DFT results

## Ca3PbSe4 [P4/mmm]
DFT-HSE06 results
theoretical band gap: 1.61 eV

## Co4PtAl3 [P4mm]
PBEsol+DMFT results
theoretical band gap: 0.00 eV

## Ti4IrAl5 [P4/mmm]
DFT-r2SCAN results
theoretical band gap: 0.00 eV

## H4MnBi3NS6 [R3]
DFT-HSE06 results
theoretical band gap: 2.12 eV

## IrCo2PdGa4 [C2/m], atomic ordering with C2/m symmetry
HSEsol results
theoretical band gap: 0.00 eV

## Y3RuPb3Ge2 [P-62m], with the lattice vectors of Y3RuGa3Ge2
DFT-HSE06 results
theoretical band gap: 0.00 eV

## InGaZnO4 [R3m], ε_biax = -3% in the (11-20) plane
DFT-HSE06 results
theoretical band gap: 3.06 eV
expt.: unstrained InGaZnO4 (R-3m): band gap 3.5 eV (single crystal)

## PbCdSSe [P2/m]
DFT-PBEsol results
theoretical band gap: 0.00 eV

## Ag2NiGeSe4 [I-4], AFM, alternating (110) planes
DFT-HSE06 results
remark: doubtful
theoretical band gap: 1.01 eV

## FeCoPd5 [R3m]
DFT-PBEsol results
theoretical band gap: 0.00 eV

## YSc2InAs [P4/mmm]
DFT-HSE06 results
theoretical band gap: 0.00 eV

## HfTi3Ge4 [Pmmm], +2.25% shear, axes [100] and [010]
DFT (LDA) results
theoretical band gap: 0.00 eV

## AgI3 [R-3m], at 3 gigapascals
GFN1-xTB (tight binding) results
theoretical band gap: 0.42 eV

## C26H16O2 [P2_1/c], at 1.5 gigapascals
r²SCAN+D4 results
theoretical band gap: 1.87 eV

## In4Ga4Se7Te [P3m1]
r²SCAN+D3(BJ) results
theoretical band gap: 0.55 eV

## CdCr2VO6 [R3], uniaxial [11-20] strain of +3%
HSEsol results
theoretical band gap: 2.25 eV

## Ta [R-3m]
DFT-PBEsol results
theoretical band gap: 0.00 eV
expt.: Ta (Im-3m): band gap 0 eV (a metal, no gap)

## MgAl2Se4 [I-4]
r²SCAN0 results
theoretical band gap: 4.81 eV

## In7GaSe4S4 [P3m1], at 0.5 gigapascals
HSE06+D3 results
theoretical band gap: 1.42 eV

## SrRh6Sn3As [P-6m2]
v2-sregTM results
theoretical band gap: 0.00 eV

## Ga7P5Sb2 [R3m]
DFT-HSE06 results
theoretical band gap: 0.59 eV

## Hg3Zn5S6Se2 [P3m1]
r²SCANh results
theoretical band gap: 0.76 eV

## Cu2CoGaSe4 [Fmm2], magnetic ordering: UUD
DFT-HSE06 results
theoretical band gap: 0.00 eV

## Y2ScTiO6 [R-3]
GW (G0W0@HSE06) results
theoretical band gap: 2.62 eV

## CeRu2BP [Cmcm]
DFT-PBEsol results
theoretical band gap: 0.00 eV

## In4AlP3Sb2 [Imm2]
DFT (LDA) results
theoretical band gap: 0.00 eV

## TiPdCuIn [F-43m]
DFT-HSE06 results
theoretical band gap: 0.00 eV

## BaCO3 [R32]
RS-DDH results
theoretical band gap: 7.75 eV

## Mo2CrTiN4 [P-3m1]
PBEsol+DMFT results
theoretical band gap: 0.00 eV

## Na2TlPSe4 [I-42m]
DSH results
theoretical band gap: 3.30 eV

## NbMoS4 [R3m], +1.5% shear, axes [11-20] and [1-100]
HISS results
theoretical band gap: 0.00 eV

## RuN3O3Br [P6_3mc], with the lattice vectors of FeN3O3Br
r²SCAN+rVV10 results
theoretical band gap: 1.28 eV